DFT results

rhombohedral ruthenium cobalt silicide (RuCo3Si4) (R3) (biaxially strained by +3% in the (0001) plane) was studied in DFT (PBE), where its strain normal to the (0001) plane equals -2.309 %.
Within MACE-MPA-0 (machine-learned potential), trigonal yttrium aluminum nitride (YAl2N3) (P-3m1) is found to have a formation energy of -1.18 eV per atom.
monoclinic ScGa2B3N6 (Cm) was studied in DFT (PBEsol), where its volume equals 8.9 Å³ per atom.
Within DFT (PBEsol), Ga2AlN3 (P3m1) (P3m1 order with 17% unlike pairs) is found to have a volume of 11.1 Å³ per atom.
Within GW (G0W0 from PBE), orthorhombic Al3PAsSb (Imm2) is found to have a calculated smallest direct gap of 1.926 eV.
orthorhombic WNb6 intermetallic (Fmmm) (uniaxially strained by -2.4% along [100]) was studied in DFT (PBEsol), where its lattice constant a equals 3.167 Å, its lattice constant b equals 4.602 Å, its lattice constant c equals 32.70 Å, its density equals 10.33 g/cm³, its mean distance to the nearest neighbour equals 2.775 Å and its shortest distance from W to its first shell of neighbours equals 2.751 Å.
monoclinic lead tungsten oxide (Pb2WO5) (C2/m) was studied in PBE0@PBE, where its calculated smallest direct gap equals 5.065 eV. Experiment gives Pb2WO5 (C2/c) a band gap of 3.4 eV (powder, UV/Vis reflectance edge).
Within PET-OMat-S (machine-learned potential), InBP2 (R3m) is found to have a shear modulus (Hill average) of 44.10 GPa, a Young's modulus (Hill average) of 111.8 GPa, an elastic constant C11 of 115.3 GPa, an elastic constant C12 of 38.05 GPa, an elastic constant C13 of 61.10 GPa and an elastic constant C33 of 217.8 GPa.
Within DFT (PBEsol), orthorhombic molybdenum nickel silicide (MoNiSi2) (Pmn21) is found to have a calculated band gap of 0.00 eV.
Within DFT (PBE), orthorhombic ordered Zr0.5Ti0.5Si (Pmn21) (+1% (001) biaxial strain, out-of-plane dimension fixed) is found to have a mean distance to the nearest neighbour of 2.561 Å, a shortest distance from Si to its first shell of neighbours of 2.460 Å and a longest distance from Si to its first shell of neighbours of 2.965 Å.
Within r2SCAN meta-GGA, xenotime yttrium phosphate (I41/amd) (under +4.5% shear between [100] and [001]) is found to have a lowest optical phonon at the zone centre (negative if imaginary) of 114.8 cm⁻¹.
trigonal hafnium ditelluride (P-3m1) (uniaxially strained by +2.4% along [0001]) was studied in rev-vdW-DF2, where its density of states within about 0.2 eV of the Fermi level equals 0.244 states/eV per atom, its mean Fermi velocity equals 4.361 10⁵ m/s, its energy relative to the unstrained cell equals 1.552 meV/atom and its uniaxial stress, positive in tension equals 0.645 GPa.
Within DFT (PBE), orthorhombic titanium cobalt nickel germanide (Ti2CoNiGe2) (Pmn21) (+2.4% (001) biaxial strain, out-of-plane dimension fixed) is found to have a density of states within about 0.4 eV of the Fermi level of 0.775 states/eV per atom, an energy relative to the unstrained cell of 15.86 meV/atom and a mean in-plane stress, positive in tension of 7.267 GPa.
Within GFN1-xTB (tight binding), hexagonal ordered MoS0.5Se1.5 (P-6m2) (biaxially strained by -1.5% in the (0001) plane) (remark: doubtful: it relaxed to a cell whose proportions differ from the given one's by over 8%) is found to have a hole mass (harmonic mean over directions) of 1.544 m_e, an energy relative to the unstrained cell of 4.371 meV/atom and a mean in-plane stress, positive in tension of -2.474 GPa.
Within TPSS, monoclinic ordered Mg0.5Zn0.5O (Cm) (remark: doubtful) is found to have a hole mass (harmonic mean over directions) of 0.866 m_e.
Within DFT (PBE), fcc cobalt is found to have a volume of 11.0 Å³ per atom. As measured, it has a volume of 11.13 Å³/atom (diffraction).